Computed values

- Pd (Fm-3m), at 6 GPa: revTPSS volume 14.2 A^3/atom; vs expt.: Pd (Fm-3m) at ambient pressure: volume = 14.75 Å³/atom (diffraction)
- rhombohedral RbLiTa<sub>2</sub>O<sub>6</sub> (R32), at p = 10 GPa: GGA-PBEsol computed minimum direct energy gap 2.510 eV
- cubic barium ruthenium trioxide, +0.75% shear, axes [110] and [001]: GGA-PBEsol electronic density of states near the Fermi level (within about 0.2 eV) 0.677 states/eV per atom, electron spin polarization in an energy window around E<sub>F</sub> 3.70 %, max. atomic spin moment m<sub>s</sub> 0.647 μB, energy difference ΔE with respect to the unstrained lattice 0.201 meV/atom, shearing stress 0.694 GPa
- trigonal Ga<sub>2</sub>TeSe (P3m1), at p = 4 GPa: MACE-MPA-0+D3(BJ) (machine-learned potential) volume 24.5 A^3/atom